## As1 Cl1 Fe2 (space group P4mm)
PBE+D3(BJ) results
magnetic moment: 1.16 μB per atom

## Al1 Cl6 Cs2 In1 (space group Fm3̄m)
PBEsol results
volume: 29.7 Å³ per atom

## Zn₂SiO₄ (zinc silicate) (space group Pbam), (010)-oriented surface, 9.4 Å film
r²SCAN+D3(BJ) results
ionization energy: 5.77 eV

## Ni1 Pt1 Si2 (space group Pmn2₁), (010)-oriented surface, 10.8 Å film
LDA results
density of states within about 0.2 eV of the Fermi level: 0.332 states/eV per atom

## Mg1 Ni2 Sn1 (space group Fm3̄m)
r2SCAN results
density of states within about 0.4 eV of the Fermi level: 0.517 states/eV per atom

## dhcp aluminum, (0001)-oriented surface, 7.1 Å film
PBE results
surface energy: 0.79 J/m²
observed: Al (fcc, Fm-3m): mean surface energy 1.085 J/m² (polycrystal)

## alpha-GeSe (space group Pnma), sheet, 1 layer
r²SCAN+rVV10 results
ionization energy: 4.60 eV
observed: GeSe (orthorhombic layered, Pnma): ionisation energy 5.48 eV (XPS)

## Ba2 Bi1 Ca1 N1 (space group P4/mmm)
LDA results
volume: 29.0 Å³ per atom